Computed values

According to PBEsol, MoGeSi (C2/m) has a bulk modulus K of 199 GPa.
According to PET-OMat-S+D3(BJ) (machine-learned potential), ZrSn3S8 (P2/m) has an atomic volume of 22 A^3/atom.
At the PET-OMat-S (machine-learned potential) level, neutral Si on the Ti site in TiNiSi2 (P4/mmm) (supercell size: 32 atoms, reference: pure elements) shows a formation energy of 3.2 eV.
At the PBE level, Cd4HgS5 (1 0 0) (I-4m2) (4.2 Å thick) shows an avg. NN distance rNN of 2.485 Å, a film thickness (nucleus to nucleus) of 2.586 Å and a minimum atomic pair distance r_min of 2.480 Å.
At the PBE level, MoW2O9 (P-3m1) (remark: doubtful: the gap is so narrow that the bands may be inverted) shows a hole effective mass mh* harmonically averaged over directions of 1.667 m0.
At the LDA level, the (11-20) surface of Ge2SiC (R3m) (3.5 Å film) shows an EA of 4.4 eV.
According to PBE+D3(BJ), SnNb2S6 (C2/m) has an average spacing between neighboring layers of 5.464 Å.
At the PBE level, a neutral vacant Sb site (next to 4 In) in In3Ga2As3Sb2 (Cm) (supercell size: 30 atoms, reference: pure elements) shows a formation energy of 1.4 eV.
Experiment gives AgBiO3 (R-3) a volume of 14.81 Å³/atom (diffraction). According to PW91, AgBiO3 (R-3) has an atomic volume of 15 A^3/atom.
At the PET-OMat-S (machine-learned potential) level, Sc2InGa3Al6P12 (P1) shows a formation energy per atom of -0.6 eV atom⁻¹.
At the PBE+D3(BJ) level, a freestanding sheet of rhombohedral MoS2 (N = 2 layers) shows an avg. NN distance rNN of 2.401 Å, a height difference Δz between the highest and lowest atoms of 9.158 Å and an average spacing between neighboring layers of 6.024 Å.
At the r2SCAN level, neutral P on the Sb site in In4SbP3 (P-43m) (32-site supercell) shows a theoretical largest energy gap near the Fermi level of 0.431 eV and a theoretical energy gap between occupied and unoccupied states of 0.431 eV.